First-principles data

| crystal | space group | case | functional | result | lab value |
|---|---|---|---|---|---|
| B2 FeAl | - | - | DFT (r2SCAN) | density of states within about 0.2 eV of the Fermi level 1.313 states/eV per atom; spin polarisation near the Fermi level -76.38 %; largest spin moment on one atom 2.215 μB | ordered moment = 0 μB (for Fe) |
| Li₄Mg₂PbSn | R3̄m | uniaxial [0001] strain of +3% | DFT-PBE | density of states within about 0.2 eV of the Fermi level 0.240 states/eV per atom; energy relative to the unstrained cell 4.171 meV/atom; uniaxial stress, positive in tension 2.331 GPa | - |
| Ti₅Al₂C₃ MAX phase | - | - | DFT-PBE | density of states within about 0.2 eV of the Fermi level 0.319 states/eV per atom | - |
| AgCu2Sn | R3m | at 8 GPa | LAK | density of states within about 0.2 eV of the Fermi level 0.198 states/eV per atom | - |
| Ga₂NAs | R3m | - | PBE+D2 | density of states within about 0.2 eV of the Fermi level 0.136 states/eV per atom | - |
| In2Ga2N3Sb | Pm | - | DFT-PBE | density of states within about 0.2 eV of the Fermi level 0.148 states/eV per atom | - |
| YMnAl | P4/nmm | using the YMnSi cell parameters | DFT-PBEsol | density of states within about 0.2 eV of the Fermi level 1.014 states/eV per atom; spin polarisation near the Fermi level -28.30 %; largest spin moment on one atom 2.179 μB | - |
| TaNbN | Cm | +4.5% (001) biaxial strain, out-of-plane dimension fixed | DFT-PBEsol | density of states within about 0.2 eV of the Fermi level 0.401 states/eV per atom; energy relative to the unstrained cell 95.16 meV/atom; mean in-plane stress, positive in tension 23.91 GPa | - |